Simulation summary

Li2SbOF5 [No. 144], +1.6% biaxial strain in the (0001) plane, other dimensions held by DFT-PBE -> theoretical smallest direct gap 2.602 eV
SnSi3 [P-4m2] by PW91 -> theoretical smallest direct gap 0.502 eV
WMoO6 [No. 90] by HSE06@PBE -> theoretical smallest direct gap 2.110 eV
CaAl2Si2-type BaCd2As2 by PBEsol+D3 (remark: doubtful: the gap is so narrow that the bands may be crossed or inverted) -> theoretical smallest direct gap 0.123 eV; vs measured: band gap = 0.73 eV (powder, photoluminescence)
Cu2GaAlO4 [No. 164] by PBE0 -> theoretical smallest direct gap 4.692 eV
SnSi4Ge5 [I-4] by GLLB-SC -> theoretical smallest direct gap 1.592 eV
Ge7Si5 [Cm] by GFN1-xTB (tight binding) -> theoretical smallest direct gap 0.589 eV
La2O2Se [P-3m1], +0.5% biaxial strain in the (10-10) plane by HSE06@PBE -> theoretical smallest direct gap 3.910 eV
HfSnO4 [No. 115] by HSE06@PBE -> theoretical smallest direct gap 3.402 eV
Ga3AlN4 [P3m1], +3.6% shear strain between [0001] and [1-100] by DFT-PBE -> theoretical smallest direct gap 2.256 eV; vs measured: Ga3AlN4 (alloy, P63mc): band gap = 3.95 eV (film, 106 nm, 300 K, spectroscopic ellipsometry)
Ba2SnTiO6 [Fm-3m] by PBEsol0 -> theoretical smallest direct gap 4.930 eV
K4CuAgP2 [C2/m], +1% biaxial strain in the (100) plane by DFT-PBEsol -> theoretical smallest direct gap 1.190 eV
Ga4TeSe3 [No. 156], -0.5% biaxial strain in the (0001) plane by r2SCAN+rVV10 -> theoretical smallest direct gap 0.955 eV
Sc2YAlO6 [No. 187] by DFT-HSE06 -> theoretical smallest direct gap 5.107 eV
ScInO3 [No. 148], +1% biaxial strain in the (0001) plane by DFT-HSE06 -> theoretical smallest direct gap 4.505 eV
wurtzite CdTe by revPBE -> theoretical smallest direct gap 0.756 eV; vs measured: CdTe (P63mc): band gap = 1.47 eV (film, UV-Vis absorption)